First-principles data

According to HSE06, a two-dimensional crystal of indium monosulfide (uniaxial ε = -1.2% along the shortest lattice translation) has a calculated band gap of 2.9 eV.
At the Stillinger-Weber (force field) level, ordered Cd0.5Zn0.5S0.5Se0.5 (P3m1, no. 156) shows an atomic volume of 24 Å^3/atom.
According to rev-vdW-DF2, As1 B2 N1 (P3m1, no. 156) (under 2 GPa pressure) has a density of states within about 0.4 eV of the Fermi energy of 0.165 states/eV per atom.
At the PET-OMat-S (machine-learned potential) level, beta-silicon carbide ((111) biaxial strain, ε∥ = +1%, ε⊥ = 0) (remark: without LO-TO splitting) shows a highest phonon wavenumber at q = 0 (without LO–TO splitting) of 769 cm-1. In experiments on unstrained SiC (3C (zinc blende), F-43m), the highest zone-centre phonon is 797.5 cm⁻¹ (292 K, FTIR reflectance).
At the LDA level, tetragonal hafnia (remark: doubtful) shows a reciprocal of the direction-averaged inverse hole effective mass of 1.257 m_e.
At the PET-OMAD-S (machine-learned potential) level, N4 Si2 Zr1 (Cc, no. 9) shows an E_f of -1.2 eV/atom.
At the PET-MAD-S 1.6 (machine-learned potential) level, Ge1 Sc2 Se2 Te2 (I-4m2, no. 119) (remark: without LO-TO splitting) shows a highest phonon wavenumber at q = 0 (without LO–TO splitting) of 252 cm-1.
According to CHGNet 0.3.0 (machine-learned potential), In1 Na1 O1 (P4/mmm, no. 123) ((001) in-plane biaxial strain of +0.75%) has an atomic volume of 18 Å^3/atom.
At the PET-OMat-S+D3(BJ) (machine-learned potential) level, cubic PbTiO3 (Pm-3m) (at 2.5 GPa) shows an atomic volume of 12 Å^3/atom. When PbTiO3 (P4mm) at ambient pressure is measured, the volume is 12.63 Å³/atom (diffraction).
At the PET-OMAD-S (machine-learned potential) level, MoPN3 (Amm2) shows an atomic volume of 13 Å^3/atom.
According to PW91, As2 Hg1 O6 (P-31m, no. 162) ((0001) biaxial strain, ε∥ = +2.25%, ε⊥ = 0) has a calculated smallest valence-to-conduction band gap at the same k-point of 1.088 eV.
At the PET-OMat-S (machine-learned potential) level, ordered FeGe1.5Si0.5 (Fmm2, no. 42) shows an atomic volume of 14 Å^3/atom.